CaPbPt3O8 (space group R3m), uniaxial [11-20] strain of +3%
functional: HSE06@PBE
computed energy band gap: 1.5 eV

PtIrSi (space group F-43m)
functional: DFT (PBE)
E_form: -0.1 eV atom⁻¹

Ge5SiN8 (space group Pm)
functional: PBE+D3(BJ)
remark: doubtful
harmonic average of the effective mass of holes over crystal directions: 7.179 m_e

ordered Hg0.875Zn0.125Se0.375Te0.625 (space group R3m), (0001) biaxial strain, ε = +0.75%
functional: DFT (PBEsol)
mean atomic volume: 32 Å³/atom

KSrHfBiO6 (space group F-43m), (001) biaxial strain, ε = +2.25%
functional: DFT (PBEsol)
ρ: 6.924 g/cm^3
mean nearest-neighbour distance: 2.246 Å
shortest Bi–X distance (X in the first shell): 2.059 Å
maximum distance from Bi to its first-shell neighbors: 2.126 Å
strain perpendicular to the (001) plane: -0.834 %

CdSnBr4 (space group C2/m)
functional: DFT-LDA
harmonic average of the effective mass of holes over crystal directions: 1.030 m_e
modulus of rigidity (Hill average): 9.71 GPa
Young's modulus E in the Hill approximation: 25.45 GPa

post-perovskite calcium iridate, (001) biaxial strain, ε = +1.6%
functional: DFT (r2SCAN)
net spin moment: 0.2 μB per atom
observed: unstrained CaIrO3 (Cmcm): saturation moment per atom 0.008 μB (polycrystal, 5 K, SQUID magnetometry)

CdZnTe2 (space group P-4m2), +1.2% biaxial strain in the (110) plane
functional: PBE+D3(BJ)
harmonic average of the effective mass of holes over crystal directions: 0.161 m_e
strain energy: 1.215 meV atom⁻¹
avg. in-plane stress (+ = tension): 0.539 GPa

LiH2N (space group I-4)
functional: SCAN
computed lowest direct bandgap: 4.237 eV

cubic perovskite strontium hafnate
functional: DFT (r2SCAN)
remark: doubtful
harmonic average of the effective mass of holes over crystal directions: 1.245 m_e

ZrN (zirconium nitride) (space group P63/mmc), P63/mmc before relaxation
functional: DFT (PBEsol)
density of states within about 0.2 eV of the Fermi energy: 0.263 states/eV per atom

ordered Sn0.5Si0.5O2 (space group P-3m1)
functional: DFT (r2SCAN)
CBM effective mass: 0.50 m_e

In3Ga3AlSb7 (space group R3m), -1% uniaxial strain along [0001]
functional: CHGNet 0.3.0 (machine-learned potential)
strain energy: 0.175 meV atom⁻¹
uniaxial tensile stress (negative in compression): -0.171 GPa

Ga2Al2SiO8 (space group Cm), (001) biaxial strain, ε = +0.75%
functional: mBJ
remark: doubtful
harmonic average of the effective mass of holes over crystal directions: 4.203 m_e

ordered In0.5Ga0.5P0.5As0.5 (space group R3m), (0001) biaxial strain, ε = +1.5%
functional: PBE0@PBE
remark: doubtful: a single step from semilocal orbitals may not be sound here
computed energy band gap: 0.7 eV

Ti4Ir5Ni (space group P4/mmm)
functional: DFT (PBEsol)
remark: doubtful
density of states within about 0.2 eV of the Fermi energy: 0.912 states/eV per atom
maximum spin magnetic moment on a single atom: 0.083 Bohr magnetons

In5AlN6 (space group R3)
functional: HSE06@PBE
computed lowest direct bandgap: 1.038 eV

GeBiSbTe4, sheet, +2% biaxial strain in its plane
functional: r²SCAN+rVV10
remark: doubtful
electron affinity (EA): 4.6 eV

ordered BaZr0.5Ti0.5O3 (space group Fm-3m), (001) biaxial strain, ε = +0.5%
functional: DFT (PBEsol)
mean atomic volume: 14 Å³/atom

LiBSe2 (space group P3m1)
functional: revPBE+D3(BJ)
lowest zone-centre optic mode frequency (negative when imaginary): 47.12 1/cm

Cd2FeClBr5 (space group P3m1), (0001) in-plane biaxial strain of -2.25%, no out-of-plane cell relaxation
functional: rVV10
mean nearest-neighbour distance: 2.715 Å
shortest Cl–X distance (X in the first shell): 2.668 Å
maximum distance from Cl to its first-shell neighbors: 2.668 Å

FeZn13 (space group C2/m)
functional: DFT (PBE)
computed energy band gap: 0.0 eV

B2O3 (space group R-3c), +1% biaxial strain in the (0001) plane
functional: rev-vdW-DF2
mean atomic volume: 10 Å³/atom
observed: unstrained B2O3 (P3121): volume 9.05 Å³/atom (diffraction)

SrZrFe4 (space group F-43m), spins ferromagnetic
functional: RPBE
computed energy band gap: 0.0 eV